Simulation summary

TiNbGeSi3 (C2, No. 5), +1% uniaxial strain along [100] by DFT (PBEsol) -> lattice parameter a 4.873 Å, b lattice parameter 8.325 Å, unit-cell parameter c 4.948 Å, D_calc 5.652 g/cm^3, mean nearest-neighbour distance 2.558 Å, minimum distance from Si to its nearest neighbors 2.542 Å
Ba2CuO2Cl (R-3m), +1% biaxial strain in the (0001) plane by DFT (PBEsol) -> lattice parameter a 4.275 Å, unit-cell parameter c 27.84 Å, D_calc 4.588 g/cm^3, mean nearest-neighbour distance 2.296 Å, minimum distance from Cl to its nearest neighbors 3.292 Å, maximum distance from Cl to its first-shell neighbors 3.292 Å [experiment: unstrained Ba2CuO2Cl (R-3m): a = 4.264, c = 28.57 Å (diffraction)]
TaVRu2 (P4/mmm), -0.75% biaxial strain in the (001) plane by DFT (r2SCAN) -> lattice parameter a 2.921 Å, unit-cell parameter c 6.798 Å, D_calc 12.42 g/cm^3, mean nearest-neighbour distance 2.610 Å, minimum distance from Ru to its nearest neighbors 2.540 Å, maximum distance from Ru to its first-shell neighbors 2.955 Å
TaNbCN (P3m1, No. 156), +0.75% uniaxial strain along [0001] by DFT (PBEsol) -> lattice parameter a 3.222 Å, unit-cell parameter c 5.921 Å, D_calc 9.357 g/cm^3, mean nearest-neighbour distance 2.034 Å, minimum distance from C to its nearest neighbors 2.031 Å, maximum distance from C to its first-shell neighbors 2.079 Å
PtPdNi2Ge4 (Pm, No. 6), -2.25% uniaxial strain along [010] by DFT (PBEsol) -> lattice parameter a 5.527 Å, b lattice parameter 3.474 Å, unit-cell parameter c 6.055 Å, D_calc 10.13 g/cm^3, mean nearest-neighbour distance 2.387 Å, minimum distance from Pt to its nearest neighbors 2.491 Å
ErCoGe3 (Cmmm, No. 65) by DFT (PBE) -> lattice parameter a 4.096 Å, b lattice parameter 21.62 Å, unit-cell parameter c 4.073 Å
Ge3Si7 (Imm2, No. 44), -1.6% biaxial strain in the (001) plane by DFT (PBEsol) -> lattice parameter a 3.827 Å, b lattice parameter 3.829 Å, unit-cell parameter c 27.80 Å, D_calc 3.380 g/cm^3, mean nearest-neighbour distance 2.355 Å, minimum distance from Si to its nearest neighbors 2.342 Å
MnFeNi (P3m1, No. 156), -2.25% uniaxial strain along [0001] by DFT (PBEsol) -> lattice parameter a 2.438 Å, unit-cell parameter c 5.844 Å, D_calc 9.358 g/cm^3, mean nearest-neighbour distance 2.357 Å, minimum distance from Ni to its nearest neighbors 2.438 Å, maximum distance from Ni to its first-shell neighbors 2.448 Å
MgAl2S2Se2 (R-3m, No. 166), -0.8% biaxial strain in the (0001) plane by PBE+D3(BJ) -> lattice parameter a 3.755 Å, unit-cell parameter c 37.52 Å, D_calc 3.266 g/cm^3, mean nearest-neighbour distance 2.297 Å, minimum distance from Mg to its nearest neighbors 2.547 Å, maximum distance from Mg to its first-shell neighbors 2.547 Å
wurtzite BN, -0.75% biaxial strain in the (0001) plane by DFT (PBEsol) -> lattice parameter a 2.523 Å, unit-cell parameter c 4.208 Å, D_calc 3.553 g/cm^3, mean nearest-neighbour distance 1.550 Å, minimum distance from N to its nearest neighbors 1.550 Å, maximum distance from N to its first-shell neighbors 1.574 Å [experiment: unstrained BN (wurtzite, P63mc): a = 2.55 Å (300 K), density = 3.487 g/cm³]
α-WSi2, -1.2% uniaxial strain along [001] by DFT (PBE) -> lattice parameter a 3.234 Å, unit-cell parameter c 7.769 Å, D_calc 9.807 g/cm^3, mean nearest-neighbour distance 2.582 Å, minimum distance from W to its nearest neighbors 2.597 Å, maximum distance from W to its first-shell neighbors 2.625 Å [experiment: unstrained WSi2 (tetragonal, I4/mmm): a = 3.211 Å, density = 9.87 g/cm³ (theoretical density)]
SnSi3Ge4 (R3m, No. 160), -3.6% biaxial strain in the (10-10) plane by DFT-LDA -> lattice parameter a 4.021 Å, unit-cell parameter c 37.80 Å, D_calc 4.793 g/cm^3, mean nearest-neighbour distance 2.356 Å, minimum distance from Si to its nearest neighbors 2.313 Å, maximum distance from Si to its first-shell neighbors 2.413 Å
Zr3NbN4 (P4/mmm) by DFT (r2SCAN) -> lattice parameter a 3.212 Å, unit-cell parameter c 9.103 Å, D_calc 7.471 g/cm^3, mean nearest-neighbour distance 2.246 Å
AgCuNiSn (Pmm2, No. 25), +1.5% uniaxial strain along [001] by DFT (PBE) -> lattice parameter a 4.443 Å, b lattice parameter 5.444 Å, unit-cell parameter c 5.190 Å, D_calc 9.228 g/cm^3, mean nearest-neighbour distance 2.686 Å, minimum distance from Cu to its nearest neighbors 2.707 Å
HfZr2Nb2N5 (R3m, No. 160), at 16 GPa by DFT (r2SCAN) -> lattice parameter a 3.132 Å, unit-cell parameter c 38.33 Å, D_calc 9.434 g/cm^3, mean nearest-neighbour distance 2.202 Å, minimum distance from Hf to its nearest neighbors 2.188 Å, maximum distance from Hf to its first-shell neighbors 2.211 Å
ScAl3N4 (Pm-3m), at 8 GPa by DFT (PBE) -> lattice parameter a 4.170 Å, D_calc 4.166 g/cm^3, mean nearest-neighbour distance 2.085 Å, minimum distance from Sc to its nearest neighbors 2.085 Å, maximum distance from Sc to its first-shell neighbors 2.085 Å, dilatation ΔV/V -3.223 %